Benchmark for marcasite-type FeP2 (Pnnm)

Formation energy: calculated: r2SCAN+rVV10 -0.464 eV/atom; the RPA on formation and cohesion (on r2SCAN's orbitals) -0.5 eV/atom; DFT-r2SCAN -0.433 eV/atom; DFT-PBE -0.561 eV/atom; DFT-PBEsol -0.68 eV/atom; PET-OMat-S (machine-learned potential) -0.57 eV/atom | lab: -52.8 kcal/mol, or -0.763 eV/atom (formation enthalpy, 298 K)
Density: calculated: DFT-PBEsol 5.301 g/cm³; DFT-r2SCAN 5.19 g/cm³; DFT-PBE 5.088 g/cm³; r2SCAN+rVV10 5.22 g/cm³ | lab: 5.12 g/cm³ (X-ray); 5.11 g/cm³ (loellingite, 298 K); 5.107 g/cm³ (loellingite, 298 K)
Band gap: calculated: DFT (LDA) 0.34 eV; GW (G0W0 from PBE) 0.54 eV; PBEsol0 2.34 eV; DFT-HSE06 1.57 eV; GW (G0W0 from PBEsol) 0.49 eV; DFT-PBE 0.41 eV; DFT-PBEsol 0.39 eV; LAK 0.91 eV; DFT-r2SCAN 0.67 eV; evGW0 0.50 eV; PW91 0.41 eV; HSEsol 1.62 eV; WC 0.42 eV; PBE0 2.26 eV | lab: 0.37 eV